DFT results

Within PET-OMAD-S (machine-learned potential), BiCu3Te4 (C2/m, #12) is found to have a volume of 23.7 Å^3/atom.
Within BLYP, Ca2SrBaSb2O (I4mm, #107) is found to have a volume of 30.9 Å^3/atom.
Within hybrid DFT (HSE06), Ni2W (Immm, #71) is found to have a volume of 12.0 Å^3/atom.
NiScSi (P-62m, #189) was studied in PET-OMat-S (machine-learned potential), where its volume equals 14.7 Å^3/atom. In experiments on NiScSi (Pnma), the volume is 14.81 Å³/atom (diffraction).